{"formula": "In2MgH8", "sg": "P-3m1", "xc": "rev-vdW-DF2", "formation energy from the elements [eV atom⁻¹]": 0.14}
{"formula": "GeSi3C3Sn", "sg": "P3m1", "case": "at 3 gigapascals", "xc": "optB86b-vdW", "density of states within about 0.2 eV of the Fermi energy [states/eV per atom]": 0.223}
{"formula": "RuTiPb2O6", "sg": "I4/m", "xc": "DFT-HSE06", "net magnetic moment μ [μB per atom]": 0.20}
{"formula": "ordered Al0.5In0.5", "sg": "Fd-3m", "xc": "PBE+D3(BJ)", "density of states within about 0.4 eV of the Fermi energy [states/eV per atom]": 0.454}
{"formula": "CuNaH2S2", "sg": "Pccm", "xc": "PET-OMat-S (machine-learned potential)", "formation energy from the elements [eV atom⁻¹]": -0.38}
{"formula": "WRu4Ir", "sg": "Amm2", "case": "-3.6% uniaxial strain along [100]", "xc": "PET-OMat-S (machine-learned potential)", "cell volume per atom [Å³ per atom]": 14.1}
{"formula": "Fe2PCl", "case": "free-standing 2D crystal", "xc": "DFT-PBEsol", "net magnetic moment μ [μB per atom]": 1.08}
{"formula": "Tl3AsSe2S", "sg": "Cm", "case": "+1.6% uniaxial strain along [001]", "xc": "DFT (LDA)", "remark": "doubtful: the gap is so narrow that the bands may be inverted", "directionally averaged hole effective mass (harmonic mean) [m_0]": 0.255}
{"formula": "ordered Ba0.5Sr0.5ZrO3", "sg": "Fm-3m", "xc": "DFT-PBE", "remark": "doubtful", "directionally averaged hole effective mass (harmonic mean) [m_0]": 1.283}
{"formula": "ZrSSe", "sg": "Imma", "case": "cell parameters taken from SnSSe", "xc": "DFT-PBE", "theoretical direct gap Eg,dir [eV]": 0.152}
{"formula": "MoHfCN", "sg": "P3m1", "xc": "MACE-MPA-0 (machine-learned potential)", "remark": "doubtful: it relaxed to a cell whose proportions differ from the given one's by over 8%; without LO-TO splitting", "highest phonon wavenumber at q = 0 (without LO–TO splitting) [1/cm]": 562}
{"formula": "cubic scandium(III) nitride", "xc": "DFT-PBEsol", "density of states within about 0.2 eV of the Fermi energy [states/eV per atom]": 0.029, "Hill-averaged shear modulus GH [GPa]": 167.8, "modulus of elasticity (Hill average) [GPa]": 399.2, "elastic stiffness constant C11 [GPa]": 431.5, "elastic stiffness constant C12 [GPa]": 106.2, "elastic stiffness constant C44 [GPa]": 171.2}
{"formula": "AlGa2As3", "sg": "Imm2", "xc": "PBEsol+D3(BJ)", "theoretical band gap [eV]": 1.09}
{"formula": "galena (lead sulphide)", "sg": "Fm-3m", "case": "(001) plane strained biaxially by +0.75%", "xc": "MACE-MPA-0 (machine-learned potential)", "cell volume per atom [Å³ per atom]": 27.6, "experiment": "unstrained PbS (Fm-3m): volume = 26.06 Å³/atom (250 K, diffraction)"}
{"formula": "AuO2F6", "sg": "P-1", "case": "at 3 gigapascals", "xc": "r²SCAN+D3(BJ)", "theoretical band gap [eV]": 0.00}
{"formula": "WZrS2Te2", "sg": "P-6m2", "xc": "DFT-r2SCAN", "density of states within about 0.2 eV of the Fermi energy [states/eV per atom]": 0.471}
{"formula": "ordered Sn1.5Ge1.5As4", "sg": "R3", "xc": "DFT-PBE", "remark": "doubtful: the gap is so narrow that the bands may be crossed or inverted", "theoretical band gap [eV]": 0.04}
{"formula": "M-type LuTaO4", "sg": "C2/c", "xc": "DFT-PBE", "cell volume per atom [Å³ per atom]": 12.2, "experiment": "LuTaO4 (P2/c): volume = 11.92 Å³/atom (diffraction)"}
{"formula": "NbHfN2", "sg": "C2/m", "case": "chemically ordered, R-3m", "xc": "DFT (LDA)", "remark": "doubtful: it includes the strain energy of another functional's geometry", "total-energy difference E − E(ordered Cm) [meV atom⁻¹]": -0.476}
{"formula": "ZnMnCdS3", "sg": "Imm2", "xc": "DFT (LDA)", "remark": "not the ground state", "CBM effective mass [m_0]": 3.37}
{"formula": "V2ScN2Cl", "sg": "P-6m2", "xc": "PET-OMat-S (machine-learned potential)", "cell volume per atom [Å³ per atom]": 12.6}
{"formula": "ordered CdMnSe0.5Te1.5", "sg": "P3m1", "case": "uniaxial strain ε = +0.5% along [1-100]", "xc": "DFT-PBE", "theoretical band gap [eV]": 0.00}
{"formula": "AlGa2N3", "sg": "P3m1", "case": "+4.5% shear, axes [1-100] and [0001]", "xc": "DFT-PBE", "average nearest-neighbour interatomic distance [Å]": 1.926, "minimum first-shell distance around Ga [Å]": 1.945, "longest Ga–X distance (X = first-shell neighbor) [Å]": 1.983}
{"formula": "MgAl2ZrO6", "sg": "R32", "xc": "MACE-MPA-0 (machine-learned potential)", "lowest zone-center optical phonon frequency (negative if imaginary) [1/cm]": -203.5}
{"formula": "Sc2In", "sg": "P63/mmc", "xc": "DFT-r2SCAN", "density of states within about 0.2 eV of the Fermi energy [states/eV per atom]": 1.240}
{"formula": "tetragonal barium titanium oxide", "case": "uniaxial strain ε = +1.6% along [001]", "xc": "SevenNet-l3i5 (machine-learned potential)", "strain energy [meV atom⁻¹]": 0.603, "uniaxial stress σ (positive in tension) [GPa]": 0.865}
{"formula": "Al10CoNb", "sg": "R-3", "xc": "DFT-PBEsol", "cell volume per atom [Å³ per atom]": 15.2}
{"formula": "VTaO5", "sg": "P2_1/m", "case": "uniaxial strain ε = -0.5% along [100]", "xc": "DFT-PBEsol", "longest Ta–X distance (X = first-shell neighbor) [Å]": 2.226, "average transverse strain [%]": 0.081}
{"formula": "ordered Hf0.5Ti0.5N", "sg": "P-6m2", "case": "(10-10) plane strained biaxially by -3%", "xc": "DFT-PBEsol", "cell volume per atom [Å³ per atom]": 10.2}
{"formula": "ordered Sc0.8Al0.2N", "sg": "R-3m", "xc": "DFT-PBEsol", "Hill-averaged shear modulus GH [GPa]": 158.9, "modulus of elasticity (Hill average) [GPa]": 384.1, "elastic stiffness constant C11 [GPa]": 440.6, "elastic stiffness constant C12 [GPa]": 119.7, "elastic stiffness constant C13 [GPa]": 98.31, "elastic stiffness constant C33 [GPa]": 465.6}
{"formula": "ordered AlAs0.5Sb0.5", "sg": "R3m", "case": "(10-10) plane strained biaxially by +2.4%", "xc": "DFT-PBEsol", "remark": "without LO-TO splitting", "highest phonon wavenumber at q = 0 (without LO–TO splitting) [1/cm]": 338}
{"formula": "InSbNP", "sg": "P3m1", "case": "+2% biaxial strain in the (0001) plane", "xc": "PBE+D3(BJ)", "relative change in the (0001) interplanar spacing [%]": -1.349}